alpha-Ga<sub>2</sub>O<sub>3</sub>, +1.2% biaxial strain in the (10-10) plane; HSE06; average electron effective mass: 0.25 m_e [observed: Ga2O3 (alpha (corundum, rhombohedral), R-3c): electron mass = 0.316 m_e (film, along c, infrared ellipsometry)]
MoPd<sub>4</sub>Ag (Pmmm); r2SCAN; mean atomic volume: 15 Å³ per atom
Mg<sub>2</sub>Sc<sub>2</sub>Ti (I4/mmm), +2.25% shear strain between [001] and [110]; TPSS; mean density of states in a window of roughly ±0.2 eV centred on E<sub>F</sub>: 0.836 states/eV per atom
alpha-tetrathiafulvalene (C6H4S4) (P21/c), +1.5% biaxial strain in the (001) plane; HSE06+D3(BJ); calculated lowest direct bandgap: 2.281 eV; m<sub>h</sub>* (harmonic average over directions): 2.173 m_e
Ni5Si (Cmmm); PET-OMat-S (machine-learned potential); formation energy per atom: -0.3 eV atom⁻¹
Ni<sub>2</sub>Pt<sub>7</sub> (Fmmm); r2SCAN (remark: doubtful: the result may have an error that comes from the set-up or the analysis; without LO-TO splitting); maximum zone-center phonon frequency (no LO-TO splitting): 207 cm⁻¹
MnOs<sub>6</sub>Ga (P-6m2); LDA (remark: without LO-TO splitting); maximum zone-center phonon frequency (no LO-TO splitting): 258 cm⁻¹
Pd<sub>4</sub>Te<sub>3</sub>SeCl<sub>8</sub> (Cm); rev-vdW-DF2; mean atomic volume: 23 Å³ per atom
PbB<sub>2</sub>Te<sub>4</sub> (I422); WC; formation energy per atom: 0.1 eV atom⁻¹
ordered Ag<sub>4</sub>Al<sub>1.5</sub>Ga<sub>1.5</sub> (Pm), Pm order with 67% unlike pairs; HSE06 (remark: doubtful: it includes the strain energy of another functional's geometry); formation energy per atom: 0.0 eV atom⁻¹
In<sub>2</sub>CO (R-3m); MGGAC; mean density of states in a window of roughly ±0.2 eV centred on E<sub>F</sub>: 0.089 states/eV per atom
RbFeF<sub>6</sub> (R-3), on the lattice of KFeF6; RS-DDH; magnetic moment per atom: 0.4 μB/atom